Mn5O8 (space group C2/m), +1% biaxial strain in the (001) plane
functional: PBEsol
remark: doubtful: this method may have relaxed the cell to another structure than the given one
average volume per atom: 10.1 Å^3/atom
expt.: unstrained Mn5O8 (C2/m): volume = 10.42 Å³/atom (diffraction)